Computed values

- elpasolite caesium lithium yttrium chloride (space group Fm-3m), -0.8% uniaxial strain along [001]: LDA V/N 25.9 Å^3/atom; vs experimental value: unstrained Cs2LiYCl6 (Fm-3m): volume = 28.82 Å³/atom (diffraction)
- hcp Y (space group P63/mmc), -1.5% uniaxial strain along [11-20]: r2SCAN unit-cell edge length a 3.685 Å, lattice parameter c 5.719 Å, density ρ 4.436 g/cm³, average nearest-neighbor distance ⟨d_NN⟩ 3.552 Å, distance from yttrium to the closest atom in its first coordination shell 3.552 Å, maximum first-shell bond length around yttrium 3.685 Å; vs experimental value: unstrained Y (P63/mmc): density = 4.47 g/cm³; unstrained Y (α, hcp, P63/mmc): a = 3.647, c = 5.731 Å
- trigonal Ni2Al (space group P-3m1), +4.5% uniaxial strain along [11-20], other dimensions held: LDA near-Fermi-level density of states (DOS, window half-width ≈ 0.2 eV) 0.585 states/eV per atom, elastic strain energy 22.30 meV atom⁻¹, axial stress under uniaxial loading (tensile positive) 13.88 GPa
- CsCl-type TiRu: SevenNet-l3i5 (machine-learned potential) Hill-averaged shear modulus G_H 67.48 GPa, Young's modulus (Voigt–Reuss–Hill average) 185.1 GPa, single-crystal elastic constant C11 352.9 GPa, single-crystal elastic constant C12 184.4 GPa, single-crystal elastic constant C44 58.15 GPa, Poisson's ratio (Voigt–Reuss–Hill average) 0.372